DFT (r2SCAN) gives SrAuAs in P-6m2 (biaxial ε_∥ = +2.4%, (0001) plane) a lattice constant a of 4.559 Å, a lattice constant c of 4.319 Å, a density of 7.680 g/cm³, a mean distance to the nearest neighbour of 2.890 Å, a shortest distance from Au to its first shell of neighbours of 2.632 Å and a longest distance from Au to its first shell of neighbours of 2.632 Å.
DFT (r2SCAN) gives In5N2As2Sb in R3m ([0001] axis strained uniaxially by +1%) a lattice constant a of 4.023 Å, a lattice constant c of 51.73 Å, a density of 6.002 g/cm³, a mean distance to the nearest neighbour of 2.384 Å, a shortest distance from Sb to its first shell of neighbours of 2.762 Å and a longest distance from Sb to its first shell of neighbours of 2.855 Å.
hybrid DFT (HSE06) gives BeCd3S2Se2 in R3m a lattice constant a of 4.069 Å, a lattice constant c of 40.49 Å, a density of 4.877 g/cm³ and a mean distance to the nearest neighbour of 2.418 Å.
DFT (r2SCAN) gives V2TiZr2N5 in R3m ([0001] axis strained uniaxially by -0.75%) a lattice constant a of 3.100 Å, a lattice constant c of 36.70 Å, a density of 6.560 g/cm³, a mean distance to the nearest neighbour of 2.142 Å, a shortest distance from V to its first shell of neighbours of 2.110 Å and a longest distance from V to its first shell of neighbours of 2.135 Å.
DFT (r2SCAN) predicts that Ti3Al in P63/mmc has a lattice constant a of 5.746 Å, a lattice constant c of 4.631 Å, a density of 4.278 g/cm³, a mean distance to the nearest neighbour of 2.809 Å, a shortest distance from Al to its first shell of neighbours of 2.825 Å and a longest distance from Al to its first shell of neighbours of 2.873 Å. As measured, it has a = 5.78, c = 4.63 Å (DO19) and a density of 4.2 g/cm³.
DFT (r2SCAN) predicts that V5CrMn6 in Immm has a lattice constant a of 4.027 Å, a lattice constant b of 5.687 Å, a lattice constant c of 12.06 Å, a density of 7.651 g/cm³ and a mean distance to the nearest neighbour of 2.449 Å.
DFT (r2SCAN) predicts that InGa2AlAs4 in Pm ([100] axis strained uniaxially by -0.75%) has a lattice constant a of 7.019 Å, a lattice constant b of 4.099 Å, a lattice constant c of 7.079 Å, a density of 5.011 g/cm³, a mean distance to the nearest neighbour of 2.470 Å and a shortest distance from Ga to its first shell of neighbours of 2.437 Å.
DFT (r2SCAN) gives Ti4IrNi3 in R-3m (-0.8% biaxial strain in the (0001) plane) a lattice constant a of 4.227 Å, a lattice constant c of 21.18 Å, a density of 8.508 g/cm³, a mean distance to the nearest neighbour of 2.549 Å, a shortest distance from Ir to its first shell of neighbours of 2.631 Å and a longest distance from Ir to its first shell of neighbours of 2.919 Å.
r2SCAN+D3(BJ) predicts that Bi4S3Te3 in Cm (biaxial ε_∥ = +1.5%, (0001) plane) has a lattice constant a of 7.375 Å, a lattice constant b of 4.258 Å, a lattice constant c of 19.65 Å, a density of 7.132 g/cm³, a mean distance to the nearest neighbour of 2.968 Å and a shortest distance from Te to its first shell of neighbours of 3.024 Å.
DFT (r2SCAN) gives RhCo6 in C2/m a lattice constant a of 10.89 Å, a lattice constant b of 2.557 Å, a lattice constant c of 6.172 Å, a density of 9.479 g/cm³, a mean distance to the nearest neighbour of 2.481 Å and a β of the conventional cell of 111.5 °.
r2SCAN+D3(BJ) predicts that C4H6N2Te2Ge in Pmmn (under 4 GPa pressure) has a lattice constant a of 7.087 Å, a lattice constant b of 9.787 Å, a lattice constant c of 5.513 Å, a density of 3.561 g/cm³, a mean distance to the nearest neighbour of 1.277 Å and a shortest distance from Ge to its first shell of neighbours of 1.875 Å.
hybrid DFT (HSE06) predicts that LuAgMo2O8 in P-3m1 (under 15 GPa pressure) has a lattice constant a of 5.770 Å, a lattice constant c of 5.816 Å, a density of 5.969 g/cm³, a mean distance to the nearest neighbour of 1.813 Å, a shortest distance from Ag to its first shell of neighbours of 2.342 Å and a longest distance from Ag to its first shell of neighbours of 2.342 Å.
DFT (PBEsol) gives VPd3 in Fmmm (biaxial ε_∥ = +2%, (001) plane) a lattice constant a of 5.500 Å, a lattice constant b of 5.507 Å, a lattice constant c of 7.543 Å, a density of 10.76 g/cm³, a mean distance to the nearest neighbour of 2.710 Å and a shortest distance from V to its first shell of neighbours of 2.710 Å.
DFT (PBEsol) predicts that Fe2Ru9Cu in P4/mmm (biaxial ε_∥ = +0.75%, (001) plane) has a lattice constant a of 3.732 Å, a lattice constant c of 11.06 Å, a density of 11.69 g/cm³, a mean distance to the nearest neighbour of 2.589 Å, a shortest distance from Ru to its first shell of neighbours of 2.564 Å and a longest distance from Ru to its first shell of neighbours of 2.664 Å.
HSE06+D3 gives H6SeSBr2 in R3m (biaxial ε_∥ = +0.5%, (0001) plane) a lattice constant a of 5.582 Å, a lattice constant c of 18.29 Å, a density of 2.796 g/cm³, a mean distance to the nearest neighbour of 1.608 Å, a shortest distance from Br to its first shell of neighbours of 2.225 Å and a longest distance from Br to its first shell of neighbours of 2.269 Å.
DFT (r2SCAN) gives LaOs4As12 in Im-3 ([111] axis strained uniaxially by -1.6%) a lattice constant a of 8.557 Å, a density of 9.536 g/cm³, a mean distance to the nearest neighbour of 2.498 Å, a shortest distance from Os to its first shell of neighbours of 2.449 Å, a longest distance from Os to its first shell of neighbours of 2.461 Å and a mean transverse strain of 0.425 %. Measurements on unstrained LaOs4As12 (Im-3) find a = 8.544 Å.